First-principles data

## NaLa4GaS8 in I-4
HSE results
calculated bandgap: 1.67 eV

## luzonite-type In0.75Ga0.25As in P-43m
DD-r2SCANH with spin-orbit coupling results
calculated bandgap: 0.47 eV
observed: In0.75Ga0.25As (alloy, F-43m): band gap 0.57 eV (13 K, photoluminescence)

## Cd5Al4S11 in C2
HSE results
calculated bandgap: 3.27 eV

## Y23AgAl8O48 in Pm
r²SCAN results
calculated bandgap: 0.72 eV

## Mg2HfO4 in I4/mmm
HSE results
calculated bandgap: 5.36 eV

## CuHg2PCl2 in Fdd2
HSE results
calculated bandgap: 2.46 eV

## Mg5Ta4O15 in P3c1
HSE results
calculated bandgap: 5.61 eV

## Cu2Al2Si5Se10 in C2
r2SCAN+rVV10 results
calculated bandgap: 1.40 eV

## Li2Ga2TiGeO8 in P212121
HSE results
calculated bandgap: 5.04 eV

## Sr3ZrSi2O9 in P2_1/c
HSE results
calculated bandgap: 6.31 eV

## CuAl3PN5 in P2_1
DD-r2SCANH with spin-orbit coupling results
calculated bandgap: 4.49 eV

## inverse spinel magnesium gallate in Imma
HSE results
calculated bandgap: 4.55 eV